BTaO4 (space group I41/amd) by DFT-PBE => calculated band gap 3.45 eV
Ga2AlP3 (space group P3m1) by DFT-PBEsol => calculated band gap 1.45 eV
BaH2 (barium dihydride) (space group Pnma), (010) surface plane, 4.1 Å film by DFT-PBEsol => surface energy 0.46 J/m²
Co2NiCu3 (space group P-3m1), Pd_{Co} center, 25% Pd by DFT-PBE => lattice constant a 2.562 Å, lattice constant c 12.54 Å, mean distance from the doped site to its 12 nearest neighbours 2.625 Å, change in volume per atom 4.110 %
3R-MoSSe (space group R3m) by PBE+D3(BJ) => mean electron mass 0.60 electron masses
1T-HfS2 (space group P-3m1), P substituting for S, 1 in 18 by r2SCAN+D3(BJ) => lattice constant a 3.625 Å, lattice constant c 5.761 Å, mean distance from the doped site to its 3 nearest neighbours 2.552 Å, change in volume per atom -1.458 %
HfC (space group P63/mmc), neutral Cu interstitial, 32-atom cell by DFT-PBE => largest shift of a host atom 0.083 Å
ZrPtSiGe (space group Pmn21) by optB88-vdW => calculated band gap 0.00 eV
β-moly disilicide by DFT-PBE => volume 13.6 Å³ per atom [lab value: MoSi2 (I4/mmm): volume 13.42 Å³/atom (diffraction)]
InGaSe2 (space group R3m), sheet, 1 layer by r2SCAN+D4 (remark: doubtful) => ionization potential 6.35 eV
Ge3SiO8 (space group C2) by hybrid DFT (HSE06) => calculated widest gap near the Fermi level 5.847 eV, calculated gap between filled and empty levels 5.847 eV
Cu2ScGaO4 (space group P-3m1), neutral Ga_{i} center, 32-atom cell by PW91 (remark: doubtful) => net spin moment of the cell 0.102 μB, largest spin moment on one atom 0.022 μB